Calculated properties

Q: What does PBEsol give for BCMn4 in P4/mbm?
A: The volume is 8.4 Å³/atom.

Task: estimate the PET-OMAD-S (machine-learned potential) result for ScBiTe in P4/nmm.
Answer: volume 26.4 Å³/atom

Q: What does r²SCAN+D3(BJ) give for Ba2Ag2ZnO2Te2 in I4/mmm?
A: The volume is 21.8 Å³/atom.

Task: estimate the LDA result for Mg6TiO8 in Fm-3m.
Answer: volume 9.7 Å³/atom

Q: What does HSE06 give for IrN2 in P21/c?
A: The volume is 9.1 Å³/atom.

Task: estimate the HSE06 result for chalcopyrite As2CdSi (+2% uniaxial strain along [001]).
Answer: volume 24.1 Å³/atom

Task: estimate the r²SCAN+rVV10 result for SSeSnZn in P63mc.
Answer: volume 26.1 Å³/atom

Q: What does PET-OMAD-S (machine-learned potential) give for CFKO3Sr in P-6m2?
A: The volume is 15.9 Å³/atom.
As measured, it has a volume of 16.07 Å³/atom (293 K, diffraction).

Task: estimate the MACE-MPA-0 (machine-learned potential) result for AuCoGe2Pt2 in P-6m2.
Answer: volume 15.2 Å³/atom

Q: What does MACE-MPA-0 (machine-learned potential) give for Mg5Zr4 in I4/mmm (-2% biaxial strain in the (110) plane)?
A: The volume is 22.3 Å³/atom.

Q: What does PET-OMat-S (machine-learned potential) give for CoIn8Zr2 in P4/mmm?
A: The volume is 22.0 Å³/atom.

Task: estimate the PET-MAD-S 1.6 (machine-learned potential) result for BePb3S3Se in Pmmm.
Answer: volume 24.2 Å³/atom

Q: What does HSE06 give for AgAl3Bi2Se2 in P-4m2 (at 2 GPa)?
A: The volume is 27.3 Å³/atom.

Q: What does r²SCAN give for InAl5As5Sb in Cm?
A: The volume is 24.8 Å³/atom.

Q: What does LAK give for HfPtSi in P-62m?
A: The volume is 16.4 Å³/atom.
Experimentally, HfPtSi (Pnma) has a volume of 15.91 Å³/atom (diffraction).

Q: What does PBEsol give for Au2O in Imma (remark: doubtful: it relaxed to a cell whose proportions differ from the given one's by over 8%)?
A: The volume is 16.3 Å³/atom.